Computed values

formula & symmetry & case & experimental value & theory & remark & result \\
\hline
Fe4Al3 & - & thin (001)-oriented layer, ~10 Å slab cut parallel to {100} of the cubic parent structure, with In occupying the outermost Al sites & - & r2SCAN meta-GGA & - & calculated band gap 0.00 eV \\
Pd7Al3 & C2/m & - & - & MACE-MPA-0 (machine-learned potential) & - & lowest optical phonon at the zone centre (negative if imaginary) 77.55 cm⁻¹ \\
Sr2Pd3CuZn4 & P-4m2 & aluminum dopant on a zinc site (site 1 of 3), 12.5% Al doping & - & DFT (PBEsol) & - & density of states within about 0.4 eV of the Fermi level 0.437 states/eV per atom \\
NaScAsPO7 & P1 & - & - & DFT (PBEsol) & doubtful & hole mass (harmonic mean over directions) 3.059 m_e \\
V5FeC2 & Pmn2_1 & - & - & r2SCAN+rVV10 & - & energy of formation -0.28 eV/atom \\
Sc2Pt9Zn & P4/mmm & neutral platinum vacancy (site 1 of 4), 24-atom supercell, referenced to the pure elements & - & r2SCAN+SOC & doubtful: it includes the strain energy of another functional's geometry & defect formation energy 1.69 eV \\
CdZrF6 & Fm-3m & (001) surface, 16.9 Å film & - & HSEsol & - & ionization energy 11.36 eV \\
CoNiSi4 & Pmmn & - & - & SevenNet-l3i5 (machine-learned potential) & - & energy of formation -0.45 eV/atom \\
YbAuIn2 & Cmcm & - & a = 4.559, b = 10.764, c = 7.552 Å (diffraction, on the paper's own axes) & r2SCAN meta-GGA & doubtful: two programs disagree under PBEsol & lattice constant b 10.77 Å \\
AgAu2InSb2 & P-4m2 & lithium dopant on a silver site, 1 in every 4 substituted & - & r2SCAN meta-GGA & - & substitution energy -1.57 eV \\
La2Ir4ZnGe3 & P-4m2 & gallium dopant on a zinc site, 1 in every 4 substituted & - & HSE06 hybrid DFT & - & substitution energy -0.57 eV \\
ordered LaRu2Al0.5In1.5B & I4mm & - & - & PET-MAD-S 1.6 (machine-learned potential) & - & bulk modulus 115 GPa \\
(110)-oriented NiCuTe surface & F-43m & t_film = 8.2 Å & - & HSE06 hybrid DFT & - & work function 4.93 eV \\
TaNbW6S12Se4 & Imm2 & - & - & rVV10 & - & energy of formation -0.83 eV/atom \\
scheelite-type ScVO4 & I41/a & (001) surface, 13.2 Å film & bulk ScVO4 (I41/amd): optical gap 3.49 eV (77 K, lowest band of the luminescence excitation spectrum) & DFT (PBEsol) & - & calculated smallest direct gap 2.395 eV \\
CaY2Se4 & Imma & (110) surface, 11.6 Å film & - & HSE06 hybrid DFT & - & electron affinity 3.32 eV \\